Calculated properties

When Cu(111) with Au in a quarter of its top layer is calculated with GGA-PBEsol (remark: the added element's arrangement is assumed), the work function φ is 5.06 eV. We ran optB88-vdW//rev-vdW-DF2 on the (113) surface of TiSi2 in Fddd (outer planes as cut: Ti/Ti/Si/Si at depths of 0.0/0.6/0.8/1.4 Å, axes: 4.8 × 8.3 × 8.5 Å) (remark: not checked against measurements) and found that its work function φ is 3.42 eV. Experimentally, TiSi2 (Fddd) has a work function of 3.95 eV. When the (6 -1 1) face of RuAl in #221 (unreconstructed, vicinal to Al-ended (100), lowest-energy edge termination in PBEsol at midway chemical potentials, whose least coordinated atom is Al with 6 neighbours, stoichiometric) is calculated with r²SCAN+rVV10 on rescaled PBEsol geometries (remark: not checked against measurements), the work function φ is 3.78 eV. When a (153) slab of CoSi2 (fluorite-type, no reconstruction, stepped surface with (111) terraces ending in a full Si-Co-Si layer, edge termination ranked third in stability by PBEsol at the midpoint of the chemical potential range, minimum coordination number 4 (on Co), Si-deficient by 1 atom per period with respect to the crystal and its terraces) is calculated with GGA-PBEsol (remark: not checked against measurements), the work function φ is 4.49 eV. We ran RPBE//rev-vdW-DF2 on a (110) slab of CuAl in #12 (outer planes as cut: Al/Cu/Cu/Cu at depths of 0.0/0.2/0.6/1.0 Å, axes: 12.1 × 4.1 × 6.9 Å) (remark: not checked against measurements) and found that its work function φ is 4.27 eV. When a (100) slab of HfSi in #62 (outer planes as cut: Si/Si/Hf/Hf at depths of 0.0/0.6/1.5/2.5 Å, axes: 6.9 × 3.8 × 5.2 Å) is calculated with RPBE//rev-vdW-DF2 (remark: not checked against measurements), the work function φ is 4.85 eV. When a (201) slab of CoSi in #198 (outer planes as cut: Co/Co/Co/Si at depths of 0.0/0.4/0.6/0.8 Å) is calculated with r²SCAN+rVV10//rev-vdW-DF2 (remark: not checked against measurements), the work function φ is 4.38 eV. In experiments on CoSi (P213), the work function is 4.87 eV (polycrystal). When the bare Ir(111) slab is calculated with RPBE on r²SCAN+rVV10 geometries, the work function φ is 5.35 eV. We ran r²SCAN+rVV10//rev-vdW-DF2 on a (110) slab of PdAl in #198 (outer planes as cut: Al/Al/AlPd/Pd at depths of 0.0/0.4/1.1/1.8 Å) (remark: not checked against measurements) and found that its work function φ is 4.24 eV. We ran r²SCAN+rVV10 on rescaled PBEsol geometries on a (11-26) slab of Ru in #194 (unreconstructed (0001) vicinal) (remark: not checked against measurements; run without spin, though a magnetic state lies lower) and found that its work function φ is 4.47 eV. In experiments on Ru (hcp, P63/mmc), the work function is 4.8 eV (polycrystal). When a (110) slab of IrSi in #62 (outer planes as cut: Si/Ir2/Si/Si at depths of 0.0/0.5/1.0/1.4 Å, axes: 5.6 × 3.3 × 6.3 Å) is calculated with rev-vdW-DF2 (remark: not checked against measurements), the work function φ is 5.05 eV. Measurements on IrSi (Pnma) find a work function of 5.08 eV (photoemission in UHV). We ran rev-vdW-DF2 on a (111) slab of TiSi in #62 (outer planes as cut: Si/Ti/Si/Si at depths of 0.0/0.1/0.8/1.1 Å, axes: 6.5 × 3.6 × 5.0 Å) (remark: not checked against measurements) and found that its work function φ is 4.44 eV. We ran r²SCAN+rVV10 on bare Rh(111) (remark: the clean slab may have lower forms) and found that its work function φ is 5.22 eV. When a (102) slab of PtSi in #62 (outer planes as cut: Pt/Si/Pt/Si at depths of 0.0/0.6/0.7/1.0 Å, axes: 5.7 × 3.6 × 6.0 Å) is calculated with rev-vdW-DF2 (remark: not checked against measurements), the work function φ is 4.99 eV. In the lab, PtSi (Pnma) shows a work function of 5.4 eV (approximate mid-value of reported values). We ran RPBE//rev-vdW-DF2 on a (0001) slab of TaSi2 in #181 (remark: not checked against measurements) and found that its work function φ is 4.10 eV. When TaSi2 (P6222) is measured, the work function is 4.71 eV (298 K). We ran r²SCAN+rVV10 on rescaled PBEsol geometries on a (335) slab of NiSi2 (fluorite structure, unreconstructed, terrace ending in a whole Si-Ni-Si layer, vicinal to (111), lowest-energy edge termination in PBEsol at midway chemical potentials, whose least coordinated atom is Si with 5 neighbours, stoichiometric) (remark: not checked against measurements) and found that its work function φ is 4.94 eV. When a (211) slab of MoSi2 in #139 (outer planes as cut: Si/Mo/Si/Si at depths of 0.0/0.5/0.9/1.4 Å, axes: 3.2 × 3.2 × 7.9 Å) is calculated with rev-vdW-DF2 (remark: not checked against measurements), the work function φ is 4.69 eV. When MoSi2 (I4/mmm) is measured, the work function is 4.5 eV. When the (010) surface of ScSi in Cmcm (outer planes as cut: Si/Si/Sc/Sc at depths of 0.0/1.6/2.2/4.4 Å, axes: 4.0 × 9.9 × 3.7 Å) is calculated with optB88-vdW//rev-vdW-DF2 (remark: not checked against measurements), the work function φ is 5.59 eV. When 2 ML of pseudomorphic W on Mo(110) is calculated with GGA-PBEsol (remark: the added element's arrangement is assumed), the work function φ is 4.92 eV. We ran RPBE//rev-vdW-DF2 on a (103) slab of ZrAl3 in #139 (outer planes as cut: Zr/Al/Al/Al at depths of 0.0/0.4/0.8/1.2 Å, axes: 4.0 × 4.0 × 17.3 Å) (remark: not checked against measurements) and found that its work function φ is 3.46 eV. In experiments on ZrAl3 (phase not stated), the work function is 3.31 eV (1400 K, approximate). When the (301) surface of NiAl in Pm-3m (unreconstructed, vicinal to Al-ended (100), second lowest-energy edge termination in PBEsol at midway chemical potentials, whose least coordinated atom is Al with 6 neighbours, with 0.5 more Al atoms per period than the crystal and its terraces would have) is calculated with r²SCAN+rVV10 on rescaled PBEsol geometries (remark: not checked against measurements), the work function φ is 4.29 eV. In the lab, NiAl (CsCl structure (B2), Pm-3m) shows a work function of 4.81 eV ((110) face, photoemission low-energy cutoff). We ran GGA-PBEsol on the (11 -1 1) surface of Al in Fm-3m (unreconstructed, vicinal to (100)) (remark: not checked against measurements) and found that its work function φ is 4.26 eV. We ran RPBE//rev-vdW-DF2 on a (10-11) slab of NbSi2 in #181 (outer planes as cut: Si/NbSi/Nb/NbSi at depths of 0.0/0.5/1.1/1.7 Å) (remark: not checked against measurements) and found that its work function φ is 4.34 eV. As measured, NbSi2 (P6222) has a work function of 4.18 eV (298 K). We ran RPBE on rescaled PBEsol geometries on the (3 2 -1) surface of WSi2 (C11b structure, unreconstructed, vicinal to (110), lowest-energy edge termination in PBEsol at midway chemical potentials, whose least coordinated atom is Si with 5 neighbours, stoichiometric) (remark: not checked against measurements) and found that its work function φ is 4.34 eV. We ran RPBE//rev-vdW-DF2 on the (10-12) surface of Ni2Al3 in P-3m1 (outer planes as cut: AlNi/Al/AlNi/AlNi at depths of 0.0/0.7/1.5/2.0 Å, axes: 4.0 × 4.0 × 4.9 Å) (remark: not checked against measurements) and found that its work function φ is 3.52 eV. We ran RPBE on rescaled PBEsol geometries on a (553) slab of TiN in #225 (unreconstructed, vicinal to N-terminated (111), most stable step-edge termination (PBEsol, mid-range chemical potentials), lowest-coordinated atom 3-fold N, deficit of 0.67 N atoms per period relative to bulk plus terraces) (remark: not checked against measurements) and found that its work function φ is 5.12 eV. As measured, TiN (Fm-3m) has a work function of 3.74 eV (approximate value). When a (10-11) slab of VSi2 in #180 (outer planes as cut: Si2/Si/VSi/V at depths of 0.0/0.6/1.1/1.7 Å) is calculated with RPBE//rev-vdW-DF2 (remark: not checked against measurements), the work function φ is 4.89 eV. Experimentally, VSi2 (P6222) has a work function of 3.2 eV (298 K). We ran PBEsol on r²SCAN+rVV10 geometries on bare WC(0001), ending in W and found that its work function φ is 5.04 eV. We ran RPBE on rescaled PBEsol geometries on a (110) slab of W in #229 (unreconstructed surface) (remark: not checked against measurements) and found that its work function φ is 4.66 eV. In the lab, the (110) surface of W (Im-3m) shows a work function of 5.25 eV ((110) face, clean surface). When a (110) slab of Ag in #225 (unreconstructed surface) is calculated with r²SCAN+rVV10 on rescaled PBEsol geometries (remark: not checked against measurements), the work function φ is 4.19 eV. Experimentally, the (110) surface of Ag (Fm-3m) has a work function of 4.52 eV (single crystal, (110) face, photoelectric). When a (111) slab of PtAl2 in #225 (outer planes as cut: Al/Al/Pt/Al at depths of 0.0/1.7/2.6/3.4 Å) is calculated with rev-vdW-DF2 (remark: not checked against measurements), the work function φ is 4.50 eV. We ran RPBE//rev-vdW-DF2 on a (111) slab of ZrSi2 in #63 (outer planes as cut: Zr/Si/Si2/Si at depths of 0.0/0.1/0.9/1.7 Å, axes: 3.7 × 14.8 × 3.7 Å) (remark: not checked against measurements) and found that its work function φ is 3.84 eV. Measurements on ZrSi2 (Cmcm) find a work function of 3.95 eV.